First-principles data

| formula | space group | system | lab value | functional | theoretical lowest direct bandgap [eV] |
|---|---|---|---|---|---|
| pyrochlore-type lanthanum zirconate | - | -2% biaxial strain in the (001) plane | - | r2SCAN | 4.450 |
| HgMg7S6Se2 | P3m1 | - | - | r2SCANh | 2.401 |
| Y3ScO6 | R3 | - | - | revM11 | 11.63 |
| α-germanium selenide | - | +3% biaxial strain in the (001) plane, other dimensions held | unstrained GeSe (Pnma): smallest direct gap 1.15 eV (single crystal, room-temperature absorption) | HSE06 | 1.625 |
| monoclinic BaBiO3 | C2/m | - | - | r2SCAN+rVV10 | 1.222 |
| Bi2Ge2O7 | Fd-3m | +2.4% uniaxial strain along [001] | - | DD-r2SCANH | 4.704 |
| CsK4LiBi2 | P3m1 | - | - | HSEsol | 0.469 |
| K5AuAs2 | R-3m | - | - | GW (G0W0@HSE06) | 2.131 |